DFT results

1. barium zirconate in R-3: PET-OMat-S (machine-learned potential) G_Hill 36.15 GPa, Young's modulus (Voigt–Reuss–Hill average) 96.35 GPa, elastic modulus C11 187.0 GPa, elastic modulus C12 97.20 GPa, elastic modulus C13 54.50 GPa, elastic modulus C33 118.3 GPa [measured: BaZrO3 (Pm-3m): shear modulus = 103 GPa, Young's modulus = 240.5 GPa (polycrystal, 96% dense, 298 K)]
2. TiTaFeIr in F-43m: MACE-MPA-0 (machine-learned potential) G_Hill 47.59 GPa, Young's modulus (Voigt–Reuss–Hill average) 131.6 GPa, elastic modulus C11 216.1 GPa, elastic modulus C12 173.4 GPa, elastic modulus C44 80.75 GPa, Voigt-Reuss-Hill Poisson ratio ν_VRH 0.383